{"formula": "zinc-blende AlAs", "xc": "PET-OMat, Reuss's bound at 300 K, on a structure that the potential relaxed and DFT didn't", "bulk modulus [GPa]": 66, "observed": "bulk modulus = 77 GPa (zincblende)"}
{"formula": "ScF3", "sg": "Pm-3m", "xc": "revPBE+D3", "bulk modulus [GPa]": 87, "observed": "bulk modulus = 60 GPa (powder, high-pressure diffraction in silicone oil)"}
{"formula": "rhombohedral B₄C", "xc": "SCAN", "bulk modulus [GPa]": 238, "observed": "bulk modulus = 254 GPa (rhombohedral, 298 K)"}
{"formula": "rock-salt YSb", "sg": "Fm-3m", "xc": "BEEF-vdW", "bulk modulus [GPa]": 58, "observed": "bulk modulus = 66 GPa (NaCl type)"}
{"formula": "PtAs2", "sg": "Pa-3", "xc": "PBE0", "bulk modulus [GPa]": 162, "observed": "bulk modulus = 220 GPa (high-pressure equation of state)"}
{"formula": "spinel CdCr2Se4", "sg": "Fd-3m", "xc": "revTPSS", "bulk modulus [GPa]": 71, "observed": "bulk modulus = 81 GPa (powder, 300 K, synchrotron XRD in helium)"}
{"formula": "huntite-type YAl₃(BO₃)₄", "xc": "r2SCAN+D3, Reuss's bound, as under hydrostatic pressure", "bulk modulus [GPa]": 200}
{"formula": "B1 PbS", "xc": "DFT (LDA)", "bulk modulus [GPa]": 64, "observed": "bulk modulus = 58.6 GPa (295 K, Voigt-Reuss-Hill average of measured elastic constants)"}
{"formula": "orthorhombic CaZrO₃", "xc": "rev-vdW-DF2", "bulk modulus [GPa]": 157, "observed": "bulk modulus = 154 GPa (high-pressure diffraction)"}
{"formula": "rock-salt SrTe", "sg": "Fm-3m", "xc": "PBEsol, Reuss's bound at 300 K, on the crystal relaxed again in that", "bulk modulus [GPa]": 34, "observed": "bulk modulus = 40 GPa (powder, high-pressure X-ray diffraction)"}
{"formula": "half-Heusler HfNiSn", "xc": "optB88-vdW", "bulk modulus [GPa]": 130}
{"formula": "EuTiO₃", "sg": "Pm-3m", "xc": "B3LYP", "bulk modulus [GPa]": 186, "observed": "bulk modulus = 180.9 GPa (cubic perovskite, powder, 300 K, high-pressure x-ray diffraction)"}
{"formula": "HfB2O5", "sg": "P21/c", "xc": "DFT (r2SCAN)", "bulk modulus [GPa]": 242, "observed": "bulk modulus = 223 GPa (single crystal, synchrotron single-crystal X-ray diffraction in a diamond anvil cell)"}
{"formula": "A15 V₃Si", "sg": "Pm-3n", "xc": "optB88-vdW", "bulk modulus [GPa]": 197, "observed": "bulk modulus = 171 GPa (300 K)"}
{"formula": "Ba2YCu3O7", "sg": "Pmmm", "xc": "r2SCAN, Reuss's bound, as under hydrostatic pressure", "bulk modulus [GPa]": 121, "observed": "bulk modulus = 114.8 GPa (single crystal, high-pressure X-ray diffraction)"}
{"formula": "hcp Re", "sg": "P6₃/mmc", "xc": "DFT (r2SCAN)", "bulk modulus [GPa]": 392, "observed": "bulk modulus = 360 GPa (298 K)"}
{"formula": "orthorhombic LaGaO3", "sg": "Pnma", "xc": "BEEF-vdW, under hydrostatic pressure", "bulk modulus [GPa]": 146, "observed": "bulk modulus = 172 GPa (isothermal equation of state from diffraction to 2.2 GPa)"}
{"formula": "TiOCl", "sg": "Pmmn", "xc": "rVV10", "bulk modulus [GPa]": 46, "observed": "bulk modulus = 31 GPa (orthorhombic layered oxyhalide, ambient-pressure phase, 300 K, synchrotron x-ray powder diffraction)"}
{"formula": "fcc Cu", "xc": "DFT (r2SCAN)", "bulk modulus [GPa]": 164, "observed": "bulk modulus = 140 GPa (fcc)"}
{"formula": "vaesite (NiS₂)", "xc": "r2SCANh", "bulk modulus [GPa]": 92, "observed": "bulk modulus = 109 GPa (vaesite, linear P-V fit to 4 GPa, static compression)"}
{"formula": "EuPO4", "sg": "P21/c", "xc": "DFT (LDA)", "bulk modulus [GPa]": 126, "observed": "bulk modulus = 127 GPa (polycrystal)"}
{"formula": "orthorhombic OsB₂", "sg": "Pmmn", "xc": "HSEsol", "bulk modulus [GPa]": 350, "observed": "bulk modulus = 365 GPa (X-ray diffraction under pressure)"}
{"formula": "MgAl₂O₄ spinel", "sg": "Fd-3m", "xc": "HSEsol", "bulk modulus [GPa]": 208, "observed": "bulk modulus = 194 GPa (cubic spinel, single crystal, high-pressure single-crystal XRD)"}
{"formula": "zinc-blende CuCl", "sg": "F-43m", "xc": "r2SCAN+D4", "bulk modulus [GPa]": 60, "observed": "bulk modulus = 39.3 GPa (sphalerite)"}
{"formula": "γ′-Ni₃Al", "sg": "Pm-3m", "xc": "HSEsol", "bulk modulus [GPa]": 199, "observed": "bulk modulus = 165 GPa (powder, energy-dispersive XRD in diamond anvil cell)"}
{"formula": "hcp Zn", "sg": "P63/mmc", "xc": "RPBE", "bulk modulus [GPa]": 55, "observed": "bulk modulus = 59.8 GPa (hcp)"}
{"formula": "NaCrSi2O6", "sg": "C2/c", "xc": "vdW-DF3-opt2", "bulk modulus [GPa]": 122, "observed": "bulk modulus = 134 GPa (with a fitted pressure derivative of 2.0, by high-pressure x-ray diffraction, on a single crystal)"}
{"formula": "RhSb₃", "sg": "Im-3", "xc": "AM05", "bulk modulus [GPa]": 100, "observed": "bulk modulus = 95 GPa (skutterudite, powder, 298 K, Birch fit below 10 GPa, B0' fixed at 6, high-pressure XRD)"}
{"formula": "hcp Cd", "sg": "P63/mmc", "xc": "r2SCANh, Reuss's bound, as under hydrostatic pressure", "bulk modulus [GPa]": 47, "observed": "bulk modulus = 45 GPa"}
{"formula": "C15 HfV2", "sg": "Fd-3m", "xc": "r2SCANh", "bulk modulus [GPa]": 123, "observed": "bulk modulus = 117 GPa (sound velocity)"}
{"formula": "otavite (CdCO3)", "sg": "R-3c", "xc": "r2SCANh, Reuss's bound, as under hydrostatic pressure", "bulk modulus [GPa]": 102, "observed": "bulk modulus = 98 GPa (powder, 295 K, X-ray P-V data to 7.3 GPa)"}
{"formula": "goslarite (ZnSO₄·7H₂O)", "xc": "revTPSS", "bulk modulus [GPa]": 24}